Simulation summary

r2SCAN meta-GGA run on silver bismuth fluoride AgBiF₄ in P4/mmm finished: cell volume per atom = 15.2 Å³ per atom
r2SCAN meta-GGA run on beta-Ga₂O₃, (001) biaxial strain, ε = -2% finished: cell volume per atom = 10.2 Å³ per atom [experiment: unstrained Ga2O3 (C2/m): volume = 10.44 Å³/atom (273 K, diffraction)]
r2SCAN meta-GGA run on lonsdaleite Si, -1% [0001] uniaxial strain finished: cell volume per atom = 20.0 Å³ per atom [experiment: unstrained Si (Fd-3m): volume = 20.02 Å³/atom (298 K, diffraction)]
MS-B86bl run on 2H delafossite CuAlO₂ finished: cell volume per atom = 10.1 Å³ per atom [experiment: volume = 9.99 Å³/atom (diffraction)]
DFT-LDA run on chromium carbide CrC₂ in P6/mmm (remark: not the ground state; doubtful) finished: cell volume per atom = 7.7 Å³ per atom
r2SCAN meta-GGA run on copper yttrium gallium selenide Cu₂YGaSe₄ in I4̄2m finished: cell volume per atom = 24.0 Å³ per atom
DFT (PBEsol) run on copper sulfide CuS in F4̄3m finished: cell volume per atom = 16.8 Å³ per atom [experiment: CuS (P63/mmc): volume = 16.82 Å³/atom (55 K, diffraction)]
optB86b-vdW run on intermetallic Ti₂WAl₃ in Cmmm finished: cell volume per atom = 15.6 Å³ per atom
SevenNet-l3i5 (machine-learned potential) run on intermetallic TaRh₂ in Cmcm, (010) biaxial strain, ε = -1.2% finished: cell volume per atom = 15.3 Å³ per atom
MS1 run on NaLi2BrI2 in I4/mmm, at 4 GPa finished: cell volume per atom = 23.6 Å³ per atom
HSE06 hybrid DFT run on SnSi₂Ge₃ in P3m1 finished: cell volume per atom = 23.7 Å³ per atom
r2SCAN meta-GGA run on Y3Li2Ag in P4/mmm finished: cell volume per atom = 25.2 Å³ per atom